Simulation summary

Pd2GeSi (Pmn21) by PBE -> volume 16 Å^3/atom
HfPtSi2 (Pmn21), (001) biaxial strain, ε_∥ = -3.6%, ε_⊥ = 0 by PW91 -> DOS within ~0.2 eV of E_F 0.276 states/eV per atom
nitinol (TiNi) (P4/nmm) by PBEsol -> ΔH_f -0.3 eV atom⁻¹ [lab value: TiNi (B2, Pm-3m): formation enthalpy = -67 kJ/mol, or -0.347 eV/atom]
21R-SiC (R3m), +1.6% biaxial strain in the (0001) plane by GFN1-xTB (tight binding) -> calculated minimum direct energy gap 2.962 eV [lab value: unstrained SiC (3C, F-43m): smallest direct gap = 6.0 eV (298 K)]
LiTaO3 (P4/mbm) by PBE -> ΔH_f -2.6 eV atom⁻¹ [lab value: LiTaO3 (hexagonal, R3c): formation enthalpy = -1419.2 kJ/mol, or -2.9418 eV/atom (298 K)]
Ca2CdSnS4 (P4/mmm) by LDA -> ΔH_f -1.4 eV atom⁻¹
ScTeCl, 2D sheet, uniaxially strained by +2% along a shortest lattice vector, transverse dimensions unchanged by r2SCAN -> ionisation energy 7.2 eV
Pb2TiTaO6 (P4/mmm) by MACE-MPA-0 (machine-learned potential) -> lowest q = 0 optical phonon frequency ν_opt (minus sign if imaginary) -36.29 cm^-1
TiTaC2 (Pmmn), ε_[100] = +1.6%, uniaxial by PBEsol (remark: without LO-TO splitting) -> highest phonon wavenumber at q = 0 (without LO–TO splitting) 662 cm^-1
In2SeS, sheet by PBE -> directional harmonic mean hole mass ⟨1/m_h*⟩⁻¹ 4.653 mₑ
Ag5CuSn2 (Pmm2), (010) plane strained biaxially by -3% by PBE -> volume 18 Å^3/atom
Pt3Sb (I4/mmm), [100]–[001] shear strain: +1.5% by PBE (remark: doubtful) -> DOS within ~0.2 eV of E_F 0.186 states/eV per atom
benitoite (BaTiSi3O9) by r2SCAN -> volume 13 Å^3/atom [lab value: volume = 13.31 Å³/atom (diffraction)]
Fe3Sn (Fm-3m) by PBE -> DOS within ~0.2 eV of E_F 0.820 states/eV per atom, Fermi-surface average of v_F 3.542 10⁵ m/s, spin polarization around the Fermi energy -41.45 %, largest local spin magnetic moment μ_spin 2.554 μB [lab value: Fe3Sn (D0_19, P63/mmc): ordered moment = 2.27 μB (for Fe, 77 K)]
Tm2CoGe2 (C2/m) by PBE -> volume 19 Å^3/atom
HfPtSSe3 (P3m1) by PBE+D3(BJ) -> ΔH_f -0.9 eV atom⁻¹
SnSi6C7 (R3m), ε_[0001] = -1.5%, uniaxial by PET-MAD-S 1.6+D3(BJ) (machine-learned potential) -> strain energy per atom 3.753 meV/atom, uniaxial stress (tension positive) -7.322 GPa
α-tin monoxide (P4/nmm) by r²SCAN+D3(BJ) -> volume 17 Å^3/atom [lab value: volume = 18.13 Å³/atom (296 K, diffraction)]
TiW2NbO8 (P2/m), (010) plane strained biaxially by +3% by PBEsol -> volume 11 Å^3/atom
tetragonal silicon disulfide (I-42d), (001) plane strained biaxially by +1.6% by LDA -> calculated bandgap 3.2 eV
TaMo2GeSi5 (Cm) by MACE-MPA-0 (machine-learned potential) -> volume 14 Å^3/atom
Ti2WMoTe8 (P-6m2) by rev-vdW-DF2 -> volume 26 Å^3/atom
LiAgO (I4/mmm) by PBE -> ΔH_f -1.0 eV atom⁻¹
hafnium diselenide (HfSe2), 2D sheet by r2SCAN -> ionisation energy 5.8 eV
Na2HgO2 (I4/mmm), +1.6% biaxial strain in the (001) plane by GLLB-SC -> CBM effective mass 0.79 mₑ
ZrSiO4 (P2), on the lattice of TiSiO4 by HSE06 -> calculated minimum direct energy gap 6.638 eV
Hf3BC2 (I4/mmm) by PBE -> DOS within ~0.2 eV of E_F 0.269 states/eV per atom, isotropic shear modulus μ (Hill approximation) 148.4 GPa, VRH Young's modulus 361.3 GPa, elastic stiffness coefficient c11 398.4 GPa, elastic stiffness coefficient c12 142.8 GPa, elastic stiffness coefficient c13 92.65 GPa
TiVCu3Cd3 (P4mm) by PBE -> DOS within ~0.2 eV of E_F 0.732 states/eV per atom, spin polarization around the Fermi energy -10.67 %, largest local spin magnetic moment μ_spin 0.439 μB
lithium aluminum hydride (LiAlH4) (P-43m), (110) plane strained biaxially by +1.5% by PBE -> strain energy per atom 0.643 meV/atom, mean in-plane stress σ_∥ (positive = tensile) 0.611 GPa
ZrTiV2Si4 (Pmm2) by r2SCAN -> volume 15 Å^3/atom
wurtzite GaP (P63mc), +0.8% uniaxial strain along [11-20] by PBE -> directional harmonic mean hole mass ⟨1/m_h*⟩⁻¹ 0.230 mₑ, strain energy per atom 0.521 meV/atom, uniaxial stress (tension positive) 1.014 GPa [lab value: unstrained GaP (F-43m): hole mass = 0.5 m_e (mean value)]
PtPd3Si4 (P4mm) by PBEsol -> calculated bandgap 0.0 eV